## K2CaF4 [I4/mmm, #139]
SevenNet-l3i5 (machine-learned potential) results
C44: 17.83 GPa
Poisson's ratio (Hill): 0.263
aggregate compressional wave velocity V_P: 5.167 km s⁻¹
speed of sound (shear waves, polycrystal): 2.929 km s⁻¹
Debye temperature from elastic constants: 361.4 K

## TaP (tantalum phosphide) [I41md, #109], at 4 GPa
DFT-PBEsol results
C44: 120.6 GPa
Poisson's ratio (Hill): 0.274
aggregate compressional wave velocity V_P: 5.907 km s⁻¹
speed of sound (shear waves, polycrystal): 3.296 km s⁻¹
Debye temperature from elastic constants: 441.1 K

## ferroelectric LiNbO3 [R3c]
PET-OMAD-S (machine-learned potential) results
C44: 60.82 GPa
Poisson's ratio (Hill): 0.243
aggregate compressional wave velocity V_P: 6.565 km s⁻¹
speed of sound (shear waves, polycrystal): 3.825 km s⁻¹
Debye temperature from elastic constants: 576.6 K
expt.: C44 60 GPa (trigonal, 298 K), Poisson's ratio 0.25, longitudinal speed of sound 7.4 km/s, transverse speed of sound 3.777 km/s (trigonal, single crystal, 293 K, Hill average of single-crystal constants, adiabatic, resonance), Debye temperature 583 K (4 to 10 K, calorimetric, niobium-rich crystal, heat capacity)

## NbP [I41md], at 6 GPa
PET-OMAD-S (machine-learned potential) results
C44: 96.99 GPa
Poisson's ratio (Hill): 0.287
aggregate compressional wave velocity V_P: 7.036 km s⁻¹
speed of sound (shear waves, polycrystal): 3.844 km s⁻¹
Debye temperature from elastic constants: 516.6 K
expt.: NbP (tetragonal non-centrosymmetric, I41md) at ambient pressure: C44 109 GPa (single crystal, 77 K, ultrasound pulse-echo)

## delafossite CuRhO2
PET-OMAD-S (machine-learned potential) results
C44: 20.47 GPa
Poisson's ratio (Hill): 0.406
aggregate compressional wave velocity V_P: 5.620 km s⁻¹
speed of sound (shear waves, polycrystal): 2.239 km s⁻¹
Debye temperature from elastic constants: 334.5 K

## B2 HfRu [Pm-3m, #221]
DFT (LDA) results
C44: 85.36 GPa
Poisson's ratio (Hill): 0.300
aggregate compressional wave velocity V_P: 5.044 km s⁻¹
speed of sound (shear waves, polycrystal): 2.693 km s⁻¹
Debye temperature from elastic constants: 354.7 K

## NaHF2 (sodium hydrogen fluoride) [R-3m, #166]
PET-OMAD-S (machine-learned potential) results
C44: 7.43 GPa
Poisson's ratio (Hill): 0.338
aggregate compressional wave velocity V_P: 4.670 km s⁻¹
speed of sound (shear waves, polycrystal): 2.310 km s⁻¹
Debye temperature from elastic constants: 336.2 K

## W3Ni [Pm-3m, #221]
DFT (LDA) results
C44: 167.2 GPa
Poisson's ratio (Hill): 0.364
aggregate compressional wave velocity V_P: 4.893 km s⁻¹
speed of sound (shear waves, polycrystal): 2.265 km s⁻¹
Debye temperature from elastic constants: 314.9 K